Computed values

Calculations on GaScO$_{3}$ in R3c with SOGGA yield a volume per atom of 10.6 Å³/atom. With DFT-r2SCAN, we obtain for Ag2PdPt5 in Amm2 a volume per atom of 15.7 Å³/atom. In experiments on C (Fd-3m), the volume is 5.67 Å³/atom (diffraction). With GFN1-xTB (tight binding), we obtain for C in R-3m a volume per atom of 8.6 Å³/atom. Experimentally, SiS2 (I-42d) has a volume of 21.34 Å³/atom (diffraction). Calculations on tetragonal SiS2 in I-42d with DFT (LDA) yield a volume per atom of 20.7 Å³/atom.